r²SCAN predicts that MgSi(BO3)2 in R-3 has a cell volume per atom of 8.2 A^3/atom.
r²SCAN predicts that cubic BaTcO₃ (barium technetium oxide) in Pm-3m has a cell volume per atom of 13.2 A^3/atom.
r²SCAN gives trigonal Ti-Mn-Co-Sn compound Ti₂Mn₂CoSn in P-3m1 a cell volume per atom of 14.9 A^3/atom.
r²SCAN gives rhombohedral Fe₄Ge₃ (iron germanide) in R-3m a cell volume per atom of 13.8 A^3/atom.
r²SCAN gives orthorhombic BaY₃Si₂ (barium yttrium silicide) in Pbcm a cell volume per atom of 30.2 A^3/atom.
r²SCAN predicts that tetragonal Co-Rh-Zn-Al compound Co₃Rh₄ZnAl₄ in P4/mmm has a cell volume per atom of 12.7 A^3/atom.
r2SCAN+rVV10 predicts that trigonal AuSb₄P₅ in P-3m1 has a cell volume per atom of 20.8 A^3/atom.
r²SCAN predicts that orthorhombic TiW₃Si₂ (titanium tungsten silicide) in Fmm2 has a cell volume per atom of 14.5 A^3/atom.
r2SCAN+U gives CuNi2PtO5 in Imma a cell volume per atom of 10.5 A^3/atom.
r²SCAN gives hexagonal CrNb₂N₃ (chromium niobium nitride) in P-62m a cell volume per atom of 10.9 A^3/atom.
r²SCAN gives monoclinic AlTaO₄ (aluminum tantalum oxide) in C2/m a cell volume per atom of 11.8 A^3/atom. Measurements on it find a volume of 11.73 Å³/atom (diffraction).
r2SCAN+U predicts that Cu2MnSiO4 in I-42m has a cell volume per atom of 11.6 A^3/atom.
r²SCAN predicts that orthorhombic Mn₅Al₂Si₃ (manganese aluminum silicide) in Cmmm has a cell volume per atom of 12.6 A^3/atom.
r2SCAN+rVV10 predicts that orthorhombic LaSbTe₃ in Pnma has a cell volume per atom of 33.8 A^3/atom.
r²SCAN gives trigonal MgGa₂C₂ (magnesium gallium carbide) in P3 a cell volume per atom of 14.8 A^3/atom.
r²SCAN gives orthorhombic Al₂Ge (aluminum germanide) in Pmma a cell volume per atom of 19.2 A^3/atom.